Experimentally, Co (cubic close-packed (fcc), nanocrystalline, Fm-3m) has an ordered moment of 1.8 μB (film, 21.6 nm, for Co, 300 K, SQUID magnetometry). At the r2SCAN meta-GGA level, fcc cobalt shows an average DOS within approximately ±0.2 eV of the Fermi level of 0.663 states/eV per atom, a Fermi velocity averaged over the Fermi surface of 5.389 10⁵ m/s, a spin polarization near E_F of -60.94 % and a largest on-site spin moment of 1.946 μ_B. Measurements on LaAlO3 (Pm-3m) find a volume of 11.11 Å³/atom (diffraction). According to SevenNet-0 (machine-learned potential), LaAlO3 (space group I4/mcm) has an atomic volume of 11.1 A^3/atom. According to SevenNet-l3i5 (machine-learned potential), eta-Hf3N2 (biaxially strained by +2% in the (0001) plane, cell otherwise fixed) has a strain energy E_s of 17.10 meV/atom and a mean in-plane stress σ_∥ (positive = tensile) of 9.338 GPa. At the DFT (PBEsol) level, Ba2SrTi3O9 (space group Cm) (remark: doubtful) shows a hole effective mass (harmonic mean over directions) of 1.166 m_e.